Simulation summary

Task: estimate the PBEsol result for Cu2Ti3O8 (C2/m).
Answer: mean atomic volume 11 Å^3/atom

Task: estimate the revTPSS result for hexagonal SiP2O7 (P6_3/m, no. 176).
Answer: mean atomic volume 12 Å^3/atom
As measured, SiP2O7 (P21/c) has a volume of 10.88 Å³/atom (diffraction).

Q: What does r2SCAN give for tetragonal Ba2CaCu2Tl2O8 (I4/mmm, no. 139) (uniaxial [100] strain of +1.6%)?
A: The mean atomic volume is 15 Å^3/atom.
In experiments on unstrained Ba2CaCu2Tl2O8 (I4/mmm), the volume is 14.52 Å³/atom (diffraction).

Task: estimate the PBEsol result for orthorhombic MgNi2O5 (Cmcm, no. 63) (nonmagnetic calculation).
Answer: mean atomic volume 13 Å^3/atom

Q: What does SCAN give for tetragonal TiNiCo2 (P4/mmm, no. 123) (under 5 GPa pressure) (remark: doubtful)?
A: The mean atomic volume is 11 Å^3/atom.

Task: estimate the PET-OMat-S (machine-learned potential) result for monoclinic ScVTa2O8 (P2, no. 3) ((001) biaxial strain, ε = +1.5%).
Answer: mean atomic volume 12 Å^3/atom

Task: estimate the MS-PBEl result for hexagonal SrHOCl (P6_3mc, no. 186) ((11-20) biaxial strain, ε = +1.5%).
Answer: mean atomic volume 20 Å^3/atom

Task: estimate the MACE-MPA-0 (machine-learned potential) result for tetragonal LaEuNi2O6 (P4/mmm, no. 123).
Answer: mean atomic volume 11 Å^3/atom

Task: estimate the MACE-MPA-0 (machine-learned potential) result for TiVCrN3 (P3m1).
Answer: mean atomic volume 9 Å^3/atom

Q: What does r2SCAN give for monoclinic Rb2SnCl4 (C2/m, no. 12)?
A: The mean atomic volume is 32 Å^3/atom.

Q: What does r²SCAN+D3(BJ)-ATM give for triclinic C3H5N9 (P-1, no. 2) ((001) biaxial strain, ε = +3%)?
A: The mean atomic volume is 10 Å^3/atom.
Experiment gives unstrained C3H5N9 (P-1) a volume of 9.92 Å³/atom (150 K, diffraction).

Task: estimate the PBEsol result for Au4TeSeS6 (P1).
Answer: mean atomic volume 23 Å^3/atom